First-principles data

Experiment gives BeS (F-43m) a bulk modulus of 105 GPa. With r2SCAN meta-GGA, we obtain for BeS (beryllium sulfide) (space group No. 186) a bulk modulus B of 97 GPa.
When ThN (NaCl-type, Fm-3m) is measured, the bulk modulus is 175 GPa (synchrotron XRD). With r2SCAN meta-GGA, we obtain for ThN (thorium mononitride) (space group No. 194) a bulk modulus B of 172 GPa.
Calculations on Ni₆Pt₅ intermetallic (space group No. 1) with r2SCAN meta-GGA yield a bulk modulus B of 216 GPa.
Calculations on Dy2MoO5 (space group C2/m) with r2SCAN meta-GGA yield a bulk modulus B of 179 GPa.
With r2SCAN meta-GGA, we obtain for CaLaNi₄Pt₆ intermetallic (space group No. 191) a bulk modulus B of 171 GPa.
Calculations on HfNbWFe₃ intermetallic (space group No. 160) with r2SCAN meta-GGA yield a bulk modulus B of 180 GPa.
In the lab, GeTe (R3m) shows a bulk modulus of 36.7 GPa (resonant ultrasound spectroscopy at room temperature). Calculations on cubic germanium telluride (space group No. 225) with r2SCAN+rVV10 yield a bulk modulus B of 54 GPa.
With r2SCAN meta-GGA, we obtain for Sc₂TaC₂ (scandium tantalum carbide) (space group No. 164) a bulk modulus B of 139 GPa.